monoclinic SnGeBi$_{4}$Se$_{8}$ (Cm, No. 8), 2D form, 2-layer stack; rev-vdW-DF2 (remark: doubtful: the k-mesh, or the interpolation on it, may be too coarse); vacuum work function: 5.83 eV
tolbachite (copper(II) chloride) (C2/m, No. 12); DFT-LDA; density of states within about 0.2 eV of the Fermi energy: 0.975 states/eV per atom; mean magnitude of the group velocity on the Fermi surface: 2.143 10⁵ m/s; highest spin moment of any atom: 0.000 μ_B; vs measured: ordered moment = 0.5 μB (monoclinic layered, for Cu, 2 K, neutron powder diffraction)
monoclinic HfTi$_{4}$MoN$_{6}$ (C2/m, No. 12), neutral O in an interstitial position (O$_{\mathrm{i}}$), 36-atom supercell; r2SCAN meta-GGA; density of states within about 0.4 eV of the Fermi energy: 0.356 states/eV per atom
Sr2NiTeO6 (I4/m), neutral Sr vacancy, 30-atom cell; DFT (PBEsol) (remark: not the ground state; doubtful: the moment doesn't fit the electron count, so bands are partly filled on this k-mesh); net μ$_{spin}$ per cell: 2.375 μ_B; highest spin moment of any atom: 1.310 μ_B